At the DFT (LDA) level, Ag1 Cr1 Se2 (R3m) (biaxially strained by +1% in the (0001) plane) shows a maximum local spin moment of 3.342 μB. Experiment gives unstrained Ag1 Cr1 Se2 (hexagonal delafossite-type, polar R3m) an ordered moment of 2.53 μB (for Cr, 1.5 K, neutron powder diffraction).
According to DFT-r2SCAN, a neutral Ga vacancy in a sheet of GaSe (36-atom cell, Se-rich) has a formation energy E_f of 1.87 eV.
According to DFT-PBEsol, the (010) surface of Cu3 In2 O6 Sc1 (C2/m) (slab thickness = 14.8 Å) has a calculated min. direct gap of 0.691 eV.
At the DFT (LDA) level, a substitutional rhenium impurity at the molybdenum site (Re_Mo) in a sheet of Mo1 Te2 (with 8.33% rhenium) shows an electron work function of 3.92 eV.
According to vdW-DF-cx, Al1 B2 Ga1 N6 Sc2 (Cm) has a direction-averaged hole mass m_h (harmonic mean) of 0.984 mₑ.
According to r2SCAN+rVV10, a neutral titanium vacancy (V_Ti) in C3 Hf2 Ti1 (P-3m1) (relative to the pure elements, supercell of 24 atoms) (remark: doubtful: it includes the strain energy of another functional's geometry) has a formation energy E_f of 9.68 eV.
At the DFT (LDA) level, CsRbAl2As2O7 (Imm2) (remark: doubtful) shows a direction-averaged hole mass m_h (harmonic mean) of 2.993 mₑ.
At the MACE-MPA-0 (machine-learned potential) level, a neutral aluminum vacancy (V_Al) in Al1 N1 (R-3m) (N-rich chemical potentials, 32 atoms per supercell, biaxial ε_∥ = +0.8% in (111)) shows a formation energy E_f of 4.63 eV.
At the DFT-PBE level, the (100) surface of SnGe (Pmm2) (11.0 Å film, hydrogen-capped) shows a z_max − z_min of the non-H nuclei in the slab of 8.855 Å and a shortest distance between non-H atoms of 2.487 Å.
According to PW91, the (100) surface of LaPt2GeSi (P4/nmm) (4.4 Å film) (remark: doubtful: it includes the strain energy of another functional's geometry) has a γ_surf of 1.19 J/m^2.
At the DFT-PBE level, the (001) surface of IrCoSi2 (P21) (4.6 Å film) shows an electron work function of 4.71 eV.
According to PBE0@PBE, the (100) surface of Bi1 Na1 S1 Se1 (Pmn2_1) (slab thickness = 4.2 Å) has a valence band maximum below the vacuum level of 5.21 eV.
According to MACE-MPA-0 (machine-learned potential), Al1 Dy1 O3 (R-3c) has a ΔH_f of -3.47 eV/atom. Experiment gives Al1 Dy1 O3 (perovskite, Pnma) a formation enthalpy of -1794.6 kJ/mol, or -3.72 eV/atom (298 K).
At the DFT-PBE level, a film with its surfaces parallel to the (001) planes of Ba1 Hf1 La2 O6 (~9 Å thick, indexed on the ordered crystal's axes, outermost La replaced by Y) shows a valence band maximum below the vacuum level of 4.78 eV.
At the DFT-PBE level, the (100) surface of permingeatite (Cu3SbSe4) (slab thickness = 5.7 Å) shows an electron work function of 5.02 eV.
According to DFT-PBE, orthorhombic Ni2Ge has a ΔH_f of -0.30 eV/atom. In experiments on it, the formation enthalpy is -26.3 kcal/mol, or -0.38 eV/atom (298 K).
At the optB88-vdW level, a film with its surfaces parallel to the (110) planes of Ga2 Nb1 Sc1 (thickness ≈ 8 Å, Ta substituted for the outermost Nb) shows an electron work function of 3.97 eV.
According to DFT-PBEsol, Ge substituting for Ga (site 1 of 2) in Ga2AlP3 (P3m1) (1 in 8) has an energy of substitution of 1.47 eV.
According to DFT-PBE, Ir1 O4 Ti1 (I-4m2) has a calculated electronic band gap of 0.00 eV.
At the vdW-DF2 level, the (11-20) surface of ordered ZnS0.5Te0.5 (P3m1) (slab thickness = 4.0 Å) shows a calculated min. direct gap of 2.733 eV.
According to optB88-vdW, ordered NiGe0.5Si0.5 (Pmn2_1) has a ΔH_f of -0.32 eV/atom.
According to DFT (LDA), a freestanding sheet of S1 Se1 Sn1 (P2_1/m) (3 ML) has an EA of 5.60 eV.
According to PBE+U, the (010) surface of Mg1 O6 V2 (C2/m) (slab thickness = 3.5 Å) has an EA of 4.48 eV.
According to DFT (LDA), ordered Si0.5Ge0.5 (Pmma) has a calculated electronic band gap of 0.27 eV. Experiment gives Si0.5Ge0.5 (alloy, amorphous) an optical gap of 1.45 eV (film, hydrogenated a-Si,Ge:H, about 50 at.% Ge, glow discharge, Tauc plot).